At the r2SCAN level, the (100) surface of zirconium dibromide in P$\bar{1}$ shows a r2SCAN molecular adsorption energy of H$_2$ of -0.16 eV.

According to r2SCAN, hP12-tungsten diboride has an atomic volume of 9.1 Å3/atom. When it is measured, the volume is 8.91 Å³/atom (diffraction).

According to r2SCAN, GdTa3O9 in P21/m (remark: the magnetic order is undecided) has a net magnetization of 0.00 μB per atom.

At the r2SCAN level, the (0001) surface of silicon mononitride in P6$_3$/mmc shows a γ$_{surf}$ of 0.04 J/m^2.

At the r2SCAN level, Y$_3$Cu$_2$Ga in P$\bar{3}$m1 shows a crystal density of 5.95 g/cm^3, a ΔE vs. competing phases of 42 meV atom⁻¹, a crystal binding energy relative to isolated atoms of 4.21 eV per atom and a density of states at the Fermi energy of 0.53 per eV per atom.

At the r2SCAN level, Hf17Ge18 in P21 shows a net magnetization of 0.00 μB per atom.

At the r2SCAN+rVV10 level, CsAg$_2$VSeS$_3$ in Ama2 shows a crystal density of 4.38 g/cm^3, a ΔE vs. competing phases of 30 meV atom⁻¹ and a crystal binding energy relative to isolated atoms of 3.79 eV per atom.

At the r2SCAN level, the He$_\text{i}$ defect in KTa$_8$C$_8$ in I4/mmm shows a binding energy of a single interstitial He atom of -0.72 eV, a ΔV$_{rel}$(He_i) of 1.0 Å³ and a Δμ$_{tot}$ of the cell upon incorporation of a single He atom of 0.00 Bohr magnetons.

At the r2SCAN level, LaNi2Ga in Pmma shows a ΔE$_f$ of -0.51 eV per atom.

According to r2SCAN+U, Sr$_3$V$_5$O$_{12}$ in Ia$\bar{3}$d has a net magnetization of 0.35 μB per atom.

At the r2SCAN level, BiW$_2$Se$_3$SBr$_2$Cl in P1 shows a ΔE$_f$ of -0.76 eV per atom.

At the r2SCAN+rVV10 level, BiAsO4 in P21/c shows a ΔE$_f$ of -1.49 eV per atom. As measured, BiAsO4 (phase not stated) has a formation enthalpy of -795.21 kJ/mol, or -1.3736 eV/atom (298.15 K).